{"compound": "RbCsBr₂", "space_group": "R3̄m, No. 166", "method": "PBEsol", "enthalpy of formation [eV atom⁻¹]": -1.9}
{"compound": "ZrSiC2", "space_group": "P3m1", "system": "at 5 GPa", "method": "r2SCAN", "remark": "without LO-TO splitting", "maximum zone-center phonon frequency (no LO-TO splitting) [cm⁻¹]": 809}
{"compound": "W₂TaTi", "space_group": "Pmmm, No. 47", "method": "HSE06", "cell volume per atom [Å^3/atom]": 16}
{"compound": "NbPS", "space_group": "Immm", "experiment": "volume = 16.08 Å³/atom (diffraction)", "method": "PBEsol", "cell volume per atom [Å^3/atom]": 16}
{"compound": "TaGe₂", "space_group": "P4/nmm, No. 129", "experiment": "TaGe2 (P6222): resistivity = 70.5 μΩ cm (298 K)", "method": "PBEsol", "electrical resistivity at 300 K [uOhm cm]": 25}
{"compound": "SnPt₂Sc", "space_group": "P6₃/mmc, No. 194", "method": "PET-OMat-S (machine-learned potential)", "bulk modulus B [GPa]": 139}
{"compound": "Cs3Ga3SbAs2H3", "space_group": "R3", "method": "PBEsol", "remark": "doubtful", "direction-averaged hole mass mh (harmonic mean) [m_e]": 0.134}
{"compound": "delafossite PdCoO2", "space_group": "R-3m", "system": "+1% uniaxial strain along [0001]", "experiment": "unstrained PdCoO2 (delafossite, R-3m): highest zone-centre phonon = 730 cm⁻¹ (single crystal)", "method": "PET-OMat-S (machine-learned potential)", "remark": "without LO-TO splitting", "maximum zone-center phonon frequency (no LO-TO splitting) [cm⁻¹]": 667}
{"compound": "Cd₂SbI", "space_group": "I4̄2d, No. 122", "method": "HSE06", "enthalpy of formation [eV atom⁻¹]": -0.4}
{"compound": "N3Cl", "space_group": "Cmc21", "method": "PET-OMAD-S+D3(BJ) (machine-learned potential)", "remark": "doubtful: it relaxed to a cell whose proportions differ from the given one's by over 8%", "lowest optical phonon frequency at Γ (imaginary shown as negative) [cm⁻¹]": 64.19}
{"compound": "NaRhTe2", "space_group": "R-3m", "method": "HSE06", "remark": "without LO-TO splitting", "maximum zone-center phonon frequency (no LO-TO splitting) [cm⁻¹]": 212}
{"compound": "VMg₂I₆", "space_group": "P3̄1m, No. 162", "method": "DSH", "highest spin moment of any atom [μB]": 2.725}